HSEsol predicts that YSc2InN4 (I4/mmm) (+4.5% shear strain between [110] and [001]) has a computed band gap of 1.6 eV.

RPBE gives ZnGeN2 (P3m1) a formation energy of 0.1 eV per atom.

r2SCAN meta-GGA gives a freestanding sheet of ordered MoSe$_{1.5}$Te$_{0.5}$ (remark: doubtful) an ionization potential of 5.2 eV.

PET-MAD-S 1.6 (machine-learned potential) predicts that CuAgB$_2$H$_8$ (P3m1, no. 156) has a lowest optical phonon at the zone centre (negative if imaginary) of -749.3 cm⁻¹.

When MnSi (P213) is measured, the ordered moment is 0.4 μB (B20, for Mn, approximate, low-temperature helical phase). SCAN predicts that FeSi-type manganese monosilicide has a density of states within about 0.2 eV of the Fermi level of 0.299 states/eV per atom, a spin polarisation near the Fermi level of -33.21 % and a largest spin moment on one atom of 2.253 μB.

MACE-MPA-0+D3(BJ) (machine-learned potential) gives In4Sb3P (P-43m) a formation energy of -0.1 eV per atom.

PBE+D3(BJ) predicts that SrZrO$_2$I$_2$ (P4mm, no. 99) has a volume of 23 Å³ per atom.

Experiment gives HgBrI (alloy, Cmc21) a band gap of 2.7 eV (approximate absorption edge from UV-vis diffuse reflectance). HSE06 hybrid DFT gives HgBrI (P$\bar{4}$m2, no. 115) a computed smallest direct gap of 1.796 eV.

DFT (PBEsol) gives ordered GaP$_{0.5}$As$_{0.5}$ (P3m1, no. 156) a lattice constant a of 3.923 Å, a lattice constant c of 19.21 Å, a density of 4.773 g/cm³ and a mean distance to the nearest neighbour of 2.382 Å.

DFT (PBE) gives GaAl3O6 (R3) (on the lattice of ScAl3O6) a hole mass (harmonic mean over directions) of 1.847 m_e.

DFT-LDA predicts that AgAl (P$\bar{6}$m2, no. 187) has a lattice constant a of 2.897 Å, a lattice constant c of 4.335 Å, a density of 7.107 g/cm³, a mean distance to the nearest neighbour of 2.738 Å, a shortest distance from Ag to its first shell of neighbours of 2.738 Å and a longest distance from Ag to its first shell of neighbours of 2.897 Å.

Experiment gives Si (Fd-3m) a volume of 20.02 Å³/atom (diffraction). SCAN gives β-tin silicon (I4$_1$/amd, no. 141) a volume of 15 Å³ per atom.

PET-OMat-S (machine-learned potential) gives ScYAl2N4 (Pm) a formation energy of -1.4 eV per atom.

DFT (PBEsol) predicts that BaPb$_2$P$_2$ (P$\bar{3}$m1, no. 164) has a formation energy of -0.5 eV per atom.

Experimentally, Zr5Si3 (P63/mcm) has a volume of 18.71 Å³/atom (diffraction). DFT (PBEsol) predicts that Mn5Si3-type Zr$_5$Si$_3$ (P6$_3$/mcm, no. 193) has a volume of 19 Å³ per atom.

DFT-LDA predicts that SnPbSi14 (P-42m) has a density of 3.493 g/cm³, a mean distance to the nearest neighbour of 2.384 Å, a lattice constant a of 5.550 Å, a lattice constant c of 11.10 Å and a mean distance from the Pb site to its 4 nearest neighbours of 2.553 Å.

DFT (PBEsol) predicts that HfNi$_{12}$Ga$_3$ (P4/mmm, no. 123) (remark: doubtful) has a density of states within about 0.4 eV of the Fermi level of 0.765 states/eV per atom.

PET-OMAD-S (machine-learned potential) gives AuAlSTe (R3m, no. 160) a shear modulus (Hill average) of 14.13 GPa, a Young's modulus (Hill average) of 38.78 GPa, an elastic constant C11 of 103.2 GPa, an elastic constant C12 of 67.05 GPa, an elastic constant C13 of 22.55 GPa and an elastic constant C33 of 60.73 GPa.

rSCAN predicts that ordered Ge$_{1.5}$Sn$_{1.5}$N$_4$ (R$\bar{3}$m, no. 166) has a volume of 12 Å³ per atom.

r2SCAN meta-GGA gives SrNb2C2 (P2/m) (+2% biaxial strain in the (010) plane) a volume of 18 Å³ per atom.

DFT (PBEsol) predicts that Sr$_2$FeCuO$_6$ (Fm$\bar{3}$m, no. 225) (uniaxial strain ∥ [111]: +1.2%) (remark: doubtful) has a uniaxial stress, positive in tension of 2.624 GPa.

HSE06 hybrid DFT predicts that ordered SnS$_{0.125}$Te$_{0.875}$ (Pmmm, no. 47) (remark: doubtful: the step to a band edge, which was taken from another method's bands, may not hold here) has a computed band gap of 0.0 eV.

DFT (PBEsol) gives ordered InP$_{0.25}$As$_{0.75}$ (P$\bar{4}$3m, no. 215) (uniaxial strain ∥ [111]: -0.8%) a lowest optical phonon at the zone centre (negative if imaginary) of 50.22 cm⁻¹.

DFT (PBEsol) gives MoCSi (I4mm) (+0.8% biaxial strain in the (001) plane) a lowest optical phonon at the zone centre (negative if imaginary) of 139.4 cm⁻¹.